| crystal | space group | system | experiment | theory | remark | result |
|---|---|---|---|---|---|---|
| Ca2MgNP | P4/mmm, #123 | - | - | MS1 | - | cell volume per atom 19 Å³ per atom |
| Ni2CuZn4 intermetallic | I4/mmm, #139 | - | - | DFT-PBEsol | - | bulk modulus 134 GPa |
| AlB3N4 | P-4m2, #115 | +1.5% uniaxial strain along [110] | - | vdW-DF3-opt1 | - | strain energy per atom 2.245 meV per atom; uniaxial stress σ (positive in tension) 7.099 GPa |
| WNiIrRh | I-4m2 | - | - | PET-OMat-S (machine-learned potential) | - | bulk modulus 288 GPa |
| GaSb4As5 | Cm, #8 | - | - | HISS | - | theoretical bandgap 1.6 eV |
| BaLa2Zn2 intermetallic | Cmmm, #65 | - | - | PET-OMat-S (machine-learned potential) | - | lowest ω_opt(Γ) (< 0 if imaginary) 25.99 1/cm |
| zirconium nickel phosphide ZrNi2P2 | I4/mmm, #139 | - | - | DFT-r2SCAN | - | theoretical bandgap 0.0 eV |
| TiSi3C4 | P-4m2 | at 4 GPa | - | DFT-r2SCAN | - | a-axis length 3.112 Å; c-axis length 8.939 Å; calculated density 3.456 g/cm^3; mean nearest-neighbor separation 1.896 Å; minimum first-shell coordination distance d_min of Ti 2.007 Å; maximum first-shell bond length around titanium 2.007 Å |
| strontium silver silicide SrAgSi3 | I4mm, #107 | -1.2% biaxial strain in the (110) plane | - | DFT-r2SCAN | - | (110) out-of-plane strain 1.222 % |
| ScSeH | P-6m2, #187 | - | - | DFT-PBEsol | - | cell volume per atom 13 Å³ per atom |
| V2Sn | I4/mmm | - | - | rev-vdW-DF2 | without LO-TO splitting | top zone-centre optical mode 269 1/cm |
| barium lanthanum selenide BaLa2Se3 | P-3m1, #164 | - | - | DFT-r2SCAN | - | density of states N(E) averaged over approximately E_F ± 0.2 eV 0.453 states/eV per atom; ħω_p (directional average) 3.072 eV; ab-plane unscreened plasma frequency 3.359 eV; Drude plasma energy ħω_p along the c axis 2.396 eV; direction-averaged ρλ 27.48 10⁻¹⁶ Ω m²; basal-plane resistivity scaling figure of merit (ρ_0λ) 22.57 10⁻¹⁶ Ω m² |
| ZrS3 | P21/m | +1.5% uniaxial strain along [010] | - | rVV10 | - | strain energy per atom 1.939 meV per atom; uniaxial stress σ (positive in tension) 1.920 GPa |
| MoAs2 | C2/m | started as C2 | - | PET-OMAD-S (machine-learned potential) | - | Debye temperature (elastic) 414.5 K |
| zinc zirconium nitride ZnZr2N | R3m, #160 | - | - | PET-OMat-S (machine-learned potential) | - | polycrystalline shear modulus in the Voigt-Reuss-Hill approximation 57.56 GPa; E_Hill 146.7 GPa; C11 213.7 GPa; C12 76.82 GPa; C13 59.19 GPa; C33 168.2 GPa |
| V5Ru intermetallic | Cmmm, #65 | -0.75% biaxial strain in the (100) plane | - | PET-OMAD-S (machine-learned potential) | - | strain energy per atom 1.209 meV per atom; direction-averaged in-plane stress σ_ip (positive for tension) -2.032 GPa |
| S | P3_221, #154 | -0.75% uniaxial strain along [0001] | unstrained S (Fddd): volume = 25.52 Å³/atom (diffraction) | DFT (LDA) | doubtful: it relaxed to a cell whose proportions differ from the given one's by over 8% | cell volume per atom 21 Å³ per atom |
| HP1-SiS2 | - | +0.8% uniaxial strain along [010] | - | HSE06+D3 | - | lowest ω_opt(Γ) (< 0 if imaginary) 76.61 1/cm |
| Hf2Ni2Sn | Cmmm | - | - | PET-OMat-S (machine-learned potential) | without LO-TO splitting | top zone-centre optical mode 245 1/cm |
| BeMg3TeS3 | R3m, #160 | - | - | DFT-PBEsol | - | lowest ω_opt(Γ) (< 0 if imaginary) 87.55 1/cm; direction-averaged optical dielectric constant 5.013; polarization-averaged long-wavelength refractive index 2.239 |
| Rb3Ag3Sb2 | R-3m | - | - | DFT-HSE06 | - | theoretical minimum direct band gap 1.905 eV; directional harmonic mean hole mass ⟨1/m_h*⟩⁻¹ 0.684 m₀ |
| Ga2Al2PBi3 | P3m1 | - | - | DFT-r2SCAN | - | lowest ω_opt(Γ) (< 0 if imaginary) 27.21 1/cm; orientation-averaged phonon thermal conductivity at 300 K 8.588 W/m-K; in-plane (⊥ c) lattice thermal conductivity at 300 K 9.824 W/m-K; mean phonon thermal conductivity κ_ph at 300 K, excluding phonon-isotope scattering 8.629 W/m-K |
| ScOBr | Imma | - | - | HSE06+D3(BJ) | - | lowest ω_opt(Γ) (< 0 if imaginary) 45.49 1/cm |
| LiNO3 | R-3c, #167 | - | density = 2.38 g/cm³ (given as specific gravity), a = 4.692, c = 15.215 Å (single crystal, single-crystal X-ray diffraction) | DFT-HSE06 | - | calculated density 2.354 g/cm^3; mean nearest-neighbor separation 1.425 Å; a-axis length 4.695 Å; c-axis length 15.28 Å; average nearest-neighbor distance at the 6-coordinate Li site 2.165 Å |
| half-Heusler ZrCoBi | - | +2% uniaxial strain along [110] | - | DFT (LDA) | - | strain energy per atom 3.898 meV per atom; uniaxial stress σ (positive in tension) 3.296 GPa |
| lanthanum scandium oxide LaScO3 | R3c, #161 | - | - | DFT-PBEsol | - | lowest ω_opt(Γ) (< 0 if imaginary) 83.04 1/cm |
| CoPd7 intermetallic | Fm-3m, #225 | - | - | LDA (VWN) | - | density of states N(E) averaged over approximately E_F ± 0.2 eV 1.711 states/eV per atom; spin polarisation near the Fermi level -39.98 %; max. atomic spin moment m_s 2.122 μ_B |
| Ga3AlPAs3 | Pmm2, #25 | -0.75% uniaxial strain along [010] | - | DFT-PBEsol | - | strain energy per atom 0.457 meV per atom; uniaxial stress σ (positive in tension) -0.889 GPa |
| TiTa2Ru intermetallic | I4/mmm, #139 | - | - | DFT-r2SCAN | - | a-axis length 4.438 Å; c-axis length 13.30 Å; calculated density 12.95 g/cm^3; mean nearest-neighbor separation 2.738 Å |
| Au3SbSe4 | I-42m | - | - | DFT-r2SCAN | - | density of states N(E) averaged over approximately E_F ± 0.4 eV 0.408 states/eV per atom; highest Γ-point phonon frequency of the simulation cell 182.3 1/cm |
| HfV5W2 intermetallic | I4/mmm, #139 | - | - | DFT (LDA) | - | theoretical bandgap 0.0 eV |
| tantalum ruthenium silicide TaRu3Si2 | P4/mmm, #123 | - | - | DFT-HSE06 | doubtful: it includes the strain energy of another functional's geometry | formation energy per atom -0.7 eV per atom |